Task: estimate the DFT-r2SCAN result for ScIn2AlO6 [P-6m2] (remark: doubtful).
Answer: hole eff. mass (directional harmonic avg.) 2.529 m_e

Q: What does PBE+D3 give for ordered Sn0.5Si0.5Se2 [P2, No. 3]?
A: The hole eff. mass (directional harmonic avg.) is 0.963 m_e.

Q: What does DFT (LDA) give for CGe2O6 [C222, No. 21] (remark: doubtful)?
A: The hole eff. mass (directional harmonic avg.) is 3.077 m_e.

Task: estimate the DFT (LDA) result for AgCl5Li4 [R-3m, No. 166].
Answer: hole eff. mass (directional harmonic avg.) 2.286 m_e

Q: What does DFT-PBEsol give for GeO8Ti3 [P2, No. 3] (on the lattice of Sn3GeO8)?
A: The hole eff. mass (directional harmonic avg.) is 1.943 m_e.

Task: estimate the DFT-PBEsol result for O9SnSr3Ti2 [P4/mmm, No. 123] (+2.4% uniaxial strain along [100]) (remark: doubtful).
Answer: hole eff. mass (directional harmonic avg.) 1.181 m_e

Q: What does DFT-PBE give for SrPbTi2O6 [Fm-3m] (-1.5% uniaxial strain along [111]) (remark: doubtful)?
A: The hole eff. mass (directional harmonic avg.) is 1.433 m_e.

Q: What does DFT-PBE give for ordered Sn0.125Si0.875C [R3m, No. 160] (+1% biaxial strain in the (0001) plane, other dimensions held)?
A: The hole eff. mass (directional harmonic avg.) is 0.624 m_e, the total energy per atom referenced to zero strain is 3.532 meV/atom and the mean in-plane normal stress in the tension-positive convention is 5.048 GPa.

Task: estimate the DFT-PBEsol result for rutile NiF2 [P42/mnm] (+0.8% biaxial strain in the (001) plane).
Answer: hole eff. mass (directional harmonic avg.) 5.967 m_e, largest atomic spin magnetic moment 1.565 Bohr magnetons, total energy per atom referenced to zero strain 0.786 meV/atom and mean in-plane normal stress in the tension-positive convention 1.347 GPa
In the lab, unstrained NiF2 (tetragonal, P42/mnm) shows an ordered moment of 2 μB (for Ni, 23 K).

Q: What does PBE+D3(BJ) give for CdO4Sn3 [P4mm, No. 99]?
A: The hole eff. mass (directional harmonic avg.) is 0.951 m_e.

Q: What does DFT-PBEsol give for HfGe2SiO8 [P3] (+2.4% biaxial strain in the (0001) plane)?
A: The hole eff. mass (directional harmonic avg.) is 2.815 m_e, the total energy per atom referenced to zero strain is 3.014 meV/atom and the mean in-plane normal stress in the tension-positive convention is 1.064 GPa.

Q: What does mBJ give for layered Li2MnO3 [C2/m, No. 12]?
A: The hole eff. mass (directional harmonic avg.) is 2.894 m_e and the largest atomic spin magnetic moment is 2.560 Bohr magnetons.
In experiments on Li2MnO3 (C2/m), the ordered moment is 2.345 μB (for Mn, 6 K, neutron powder diffraction).

Q: What does DFT-PBEsol give for Ta3NbO10 [Pm]?
A: The hole eff. mass (directional harmonic avg.) is 2.077 m_e.

Q: What does revPBE give for α-LiMgP?
A: The hole eff. mass (directional harmonic avg.) is 0.393 m_e.

Q: What does DFT (LDA) give for a nanosheet of ordered Sb2Se1.5Te1.5 (-1.5% biaxial strain in its plane)?
A: The hole eff. mass (directional harmonic avg.) is 0.203 m_e.

Task: estimate the SCAN result for HfO6Pb2Sn [I4mm, No. 107].
Answer: hole eff. mass (directional harmonic avg.) 0.692 m_e